BEEF-vdW predicts that BaGa2Se4 in Cccm, no. 66 has a computed bandgap of 1.86 eV. r2SCAN-L predicts that AgInSe2 in R-3m (+1.5% uniaxial strain along [1-100]) (remark: doubtful: the gap is so narrow that the bands may be crossed or inverted) has a computed minimum direct band gap of 0.486 eV. In experiments on unstrained AgInSe2 (I-42d), the band gap is 1.2 eV. DFT (PBEsol) predicts that SrLa2SnO6 in R-3, no. 148 has an electron effective mass m* of 0.49 m0. SevenNet-0 (machine-learned potential) predicts that Sr3Ca3PbS8 in R-3m, no. 166 has a bulk modulus K of 42 GPa. rVV10 gives Lu3H3I2ClBr3 in Cm, no. 8 a cell volume per atom of 22.8 A^3/atom. vdW-DF-C09 predicts that Ba4AsCl5 in Immm, no. 71 has a cell volume per atom of 34.9 A^3/atom. HISS+SOC gives AlB2-type niobium diboride in P6/mmm, no. 191 a computed bandgap of 0.00 eV. Experiment gives it a band gap of 0 eV (a metal, no gap). DFT (PBEsol) predicts that Al3As2Sb in Imm2, no. 44 has a cell volume per atom of 24.8 A^3/atom.